Calculated properties

According to DFT (LDA), a neutral As-on-Se antisite (site 1 of 2) in Y6GaAs2Se3 (C2/m) (36-atom cell) has a mean density of states in a window of roughly ±0.4 eV centred on E_F of 0.310 states/eV per atom.
At the DFT-r2SCAN level, CaFe₄Al₈ (C2/m, no. 12) shows a mean density of states in a window of roughly ±0.4 eV centred on E_F of 0.446 states/eV per atom, a spin polarization around the Fermi energy of -35.71 % and a highest spin magnetic moment among all atomic sites of 1.993 Bohr magnetons. As measured, CaFe4Al8 (I4/mmm) has an ordered moment of 0.714 μB (for Fe, 4 K, neutron powder diffraction).
At the DFT-HSE06 level, a neutral Sb vacancy (site 1 of 3) in Sr2PtNi3Sb4 (P-4m2) (30-atom cell) shows a mean density of states in a window of roughly ±0.4 eV centred on E_F of 0.418 states/eV per atom.
At the DFT-PBEsol level, AgFeRh4Ga2 (P4/mmm) shows a mean density of states in a window of roughly ±0.4 eV centred on E_F of 0.618 states/eV per atom, a spin polarization around the Fermi energy of -7.16 % and a highest spin magnetic moment among all atomic sites of 3.205 Bohr magnetons.
According to DFT-PBEsol, a zinc dopant on an aluminum site in Pd₂Au₂Al (I4/mmm, no. 139) (1 in every 5 substituted) has a mean density of states in a window of roughly ±0.4 eV centred on E_F of 0.291 states/eV per atom.
According to AM05, LaRu₂Al₂B (P4/mmm, no. 123) has a mean density of states in a window of roughly ±0.4 eV centred on E_F of 0.407 states/eV per atom.
At the HSE12s level, Ti₂PtSi₂ (P4/mbm, no. 127) shows a mean density of states in a window of roughly ±0.4 eV centred on E_F of 0.409 states/eV per atom.
According to SCAN+rVV10, a neutral sulfur monovacancy (next to 3 Ta) in TaSn₃S₂Se₆ (P3m1, no. 156) (simulation box of 36 atoms) has a mean density of states in a window of roughly ±0.4 eV centred on E_F of 0.192 states/eV per atom.
At the MS-PBEl level, a rubidium dopant on a barium site (12-fold site) in Ba₂CaAu (R3m, no. 160) (x_Rb = 25%) shows a mean density of states in a window of roughly ±0.4 eV centred on E_F of 0.926 states/eV per atom.
According to AM05, PdAg₃ (P6₃/mmc, no. 194) has a mean density of states in a window of roughly ±0.4 eV centred on E_F of 0.297 states/eV per atom.
At the WC level, L12 VPt₃ shows a mean density of states in a window of roughly ±0.4 eV centred on E_F of 1.023 states/eV per atom, a spin polarization around the Fermi energy of 65.36 % and a highest spin magnetic moment among all atomic sites of 1.402 Bohr magnetons. Measurements on VPt3 (phase not stated) find an ordered moment of 1 μB (for V, 1.7 K, atomically ordered).
At the r2SCAN+SOC level, a lithium dopant on a palladium site in TaPd (P4/nmm, no. 129) (1 in every 16 substituted) shows a mean density of states in a window of roughly ±0.4 eV centred on E_F of 0.601 states/eV per atom.
According to DFT-r2SCAN, a neutral niobium monovacancy (next to 7 Nb and 1 Ta) in Ta₃Nb₈ (C2/m, no. 12) (simulation box of 33 atoms) has a mean density of states in a window of roughly ±0.4 eV centred on E_F of 1.292 states/eV per atom.
At the DFT-r2SCAN level, La8AsP3Se4 (C2) shows a mean density of states in a window of roughly ±0.4 eV centred on E_F of 0.401 states/eV per atom and an excess enthalpy over a mechanical mixture of C2/c La₂AsSe and C2/c La₂PSe of 0.642 meV atom⁻¹.
At the DFT-PBEsol level, a tantalum dopant on a niobium site (site 2 of 4) in Nb₄MoCN₄ (P3m1, no. 156) (1 in every 16 substituted) shows a mean density of states in a window of roughly ±0.4 eV centred on E_F of 0.191 states/eV per atom.
At the DFT-r2SCAN level, a neutral silicon-on-molybdenum antisite (site 1 of 3) in MoSiC₂ (P1, no. 1) (simulation box of 24 atoms) shows a mean density of states in a window of roughly ±0.4 eV centred on E_F of 0.297 states/eV per atom.
According to DFT (LDA), PdAu4SnAs2 (Immm) has a mean density of states in a window of roughly ±0.4 eV centred on E_F of 0.431 states/eV per atom.
According to DFT-HSE06, a platinum dopant on a palladium site in Pd₂AuCu₃ (P4/mmm, no. 123) (1 in every 8 substituted) has a mean density of states in a window of roughly ±0.4 eV centred on E_F of 0.183 states/eV per atom.
According to r2SCAN+SOC, an arsenic dopant on a phosphorus site in YNiP₂ (I-4m2, no. 119) (1 in every 18 substituted) has a mean density of states in a window of roughly ±0.4 eV centred on E_F of 0.322 states/eV per atom.
At the DFT-PBEsol level, a neutral nickel-on-cobalt antisite in CoNiW₂P₄ (P-3m1, no. 164) (simulation box of 32 atoms) shows a mean density of states in a window of roughly ±0.4 eV centred on E_F of 0.307 states/eV per atom.
According to DFT-r2SCAN, FeIr₆Ga₅ (C2/m, no. 12) has a mean density of states in a window of roughly ±0.4 eV centred on E_F of 0.466 states/eV per atom, a spin polarization around the Fermi energy of -19.54 % and a highest spin magnetic moment among all atomic sites of 3.395 Bohr magnetons.
According to vdW-DF, a neutral silver-on-cobalt antisite in Sc₅Co₂Ag (Fmmm, no. 69) (simulation box of 32 atoms) has a mean density of states in a window of roughly ±0.4 eV centred on E_F of 1.081 states/eV per atom.
At the DFT-HSE06 level, LiCu₂Si (Fm-3m, no. 225) shows a mean density of states in a window of roughly ±0.4 eV centred on E_F of 0.183 states/eV per atom.
According to DFT-HSE06, a neutral zirconium monovacancy in ordered Hf₀.₅Zr₀.₅N (P-6m2, no. 187) (simulation box of 48 atoms) has a mean density of states in a window of roughly ±0.4 eV centred on E_F of 0.206 states/eV per atom.